First-principles data

Task: estimate the HSE06 hybrid DFT result for LaCeTeF4 (space group R3m).
Answer: calculated least direct gap 3.02 eV and density 6.42 g/cm³

Task: estimate the DFT (HSE06) result for CdMnO2 (space group R-3m) (start: HSE06).
Answer: band gap of the HSE06 run from which G0W0 starts 0.94 eV

Task: estimate the r2SCAN+U result for CsCrSnCl6 (space group F-43m).
Answer: largest atomic moment 2.84 μB, magnetisation 0.00 T and lead of parallel spins over the best other order -15 meV per magnetic atom

Q: What does r2SCAN meta-GGA give for Na2CuFe3O8 (space group P2)?
A: The magnetic moment is 0.00 μB per atom.

Task: estimate the HSE06 hybrid DFT result for CaHf2O3F4 (space group R-3m).
Answer: formation energy -3.67 eV per atom

When Li2MoF6 (P42/mnm) is measured, the volume is 11.21 Å³/atom (diffraction).
Task: estimate the r2SCAN+U result for trirutile-type Li2MoF6.
Answer: volume 11.1 Å³ per atom

Q: What does r2SCAN+rVV10 give for TaCI (space group Pmmn)?
A: The volume is 22.8 Å³ per atom.

Task: estimate the r2SCAN meta-GGA result for PdCu4 (space group P42/m).
Answer: centre of the filled Cu d states -2.71 eV

Task: estimate the r2SCAN meta-GGA result for V4CNH2 (space group P2/c).
Answer: formation energy -0.67 eV per atom

Q: What does r2SCAN meta-GGA give for RbOsO4 (space group I41/a)?
A: The density is 4.98 g/cm³.

Q: What does DFT (PBEsol) give for Ti5FeGe2 (space group P-4m2)?
A: The magnetic moment is 0.00 μB per atom.

Q: What does r2SCANh give for LuOI (space group R-3m)?
A: The magnetic moment is 0.00 μB per atom.

Task: estimate the r2SCAN meta-GGA result for BaFeSi2O6 (space group I4/mmm).
Answer: volume 14.2 Å³ per atom

Q: What does r2SCAN+rVV10 give for K2Te3 (space group Imma) (remark: the crystal is unstable)?
A: The energy given off on taking up O2 is 4.42 eV per molecule.

Measurements on BiCuS2 (Pnma) find a band gap of 1.65 eV.
Task: estimate the r2SCAN meta-GGA result for BiCuS2 (space group Pnma).
Answer: calculated least direct gap 0.88 eV

Task: estimate the r2SCAN meta-GGA result for LiSbO3 (space group R-3) (temperature: 300, carriers: electrons, doping: 19).
Answer: electronic permittivity, as AMSET was given it 3.4